DFT results

Task: estimate the PBE+D3(BJ) result for Mg3CdH2F6 in C2/m (remark: doubtful: it includes the strain energy of another functional's geometry).
Answer: energy of formation -2.36 eV/atom

Q: What does rev-vdW-DF2 give for MoReS4 in Pm?
A: The energy of formation is -0.73 eV/atom.

Task: estimate the LDA result for a two-dimensional (2D) nanosheet of HfSn₂Se₆ in C2/m, no. 12 (thickness 1 layer) (remark: doubtful: it includes the strain energy of another functional's geometry).
Answer: energy of formation -0.56 eV/atom

Q: What does PBEsol give for chalcopyrite zinc tin diarsenide?
A: The energy of formation is -0.15 eV/atom.
In the lab, it shows a formation enthalpy of -58.6 kJ/mol, or -0.152 eV/atom.

Q: What does PBE+D3 give for LiAuCuIn in F4̄3m, no. 216 (remark: doubtful: it includes the strain energy of another functional's geometry)?
A: The energy of formation is -0.36 eV/atom.

Q: What does PBE give for β-brass (CuZn) in Pm-3m?
A: The energy of formation is -0.09 eV/atom.
As measured, it has a formation enthalpy of -23.45 kJ/mol, or -0.1215 eV/atom (β′, 298 K).

Task: estimate the MACE-MPA-0 (machine-learned potential) result for Zr₅TiO₆ in P6̄, no. 174.
Answer: energy of formation -2.48 eV/atom

Q: What does PBE give for CaAg in Cmcm?
A: The energy of formation is -0.34 eV/atom.
Measurements on it find a formation enthalpy of -56 kJ/mol (by solution calorimetry).